Simulation summary

cubic Zr3CoAl2B (Fd-3m) by PBE -> net magnetic moment 0.0 μB per atom
rhombohedral Y3FeAu4Cd (R-3) by PBE -> formation energy -0.5 eV per atom
BiSbO4 (Cmmm), +1.6% uniaxial strain along [010] by PBE -> longest distance from Sb to its first shell of neighbours 2.102 Å, mean transverse strain -0.153 %
monoclinic LaSc5Al2O12 (Cm) by PBEsol -> volume 12 Å³ per atom
WMoTe4, two-dimensional (2D) nanosheet, -0.75% uniaxial strain in its plane, at right angles to a shortest lattice vector by PBE -> ionization potential 4.8 eV
monoclinic In5Al3P7As (Cm), -1.5% biaxial strain in the (001) plane by GFN1-xTB (tight binding) -> energy relative to the unstrained cell 2.714 meV/atom, mean in-plane stress, positive in tension -1.205 GPa
hexagonal MoP (P-6m2) by LAK -> density of states within about 0.2 eV of the Fermi level 0.363 states/eV per atom, mean Fermi velocity 6.430 10⁵ m/s
tetragonal Ba2MnHgS4 (P4/mmm), no spin by PBE -> volume 28 Å³ per atom
orthorhombic Hf4CN3 (Pmmm), +1.2% uniaxial strain along [001] by PBE -> lattice constant a 3.219 Å, lattice constant b 4.544 Å, lattice constant c 6.541 Å, density 13.33 g/cm³, mean distance to the nearest neighbour 2.272 Å, shortest distance from Hf to its first shell of neighbours 2.271 Å
NbRe5 (Cmmm) by PBE -> density of states within about 0.2 eV of the Fermi level 0.911 states/eV per atom
tetragonal Pb2ZrHfO6 (P4/mmm) by PBE -> calculated smallest direct gap 2.369 eV
rhombohedral Sb2Te3 (R-3m) by SevenNet-0+D3(BJ) (machine-learned potential) -> bulk modulus 43 GPa [experimental value: bulk modulus 30.2 GPa (powder, high-pressure X-ray diffraction)]
rhombohedral Li7SbO6 (R3) by RPBE (remark: doubtful: it includes the strain energy of another functional's geometry) -> formation energy -1.7 eV per atom
trigonal Zn6SSe3Te2 (P3m1), at 1.5 GPa by PET-OMat-S (machine-learned potential) -> volume 24 Å³ per atom
ZnSiN2 (R3m), +1.5% biaxial strain in the (0001) plane, other dimensions held by GW (G0W0@PBE) -> calculated band gap 1.6 eV
trigonal RbLiCu2Te2 (P-3m1) by PBEsol -> hole mass (harmonic mean over directions) 0.236 m_e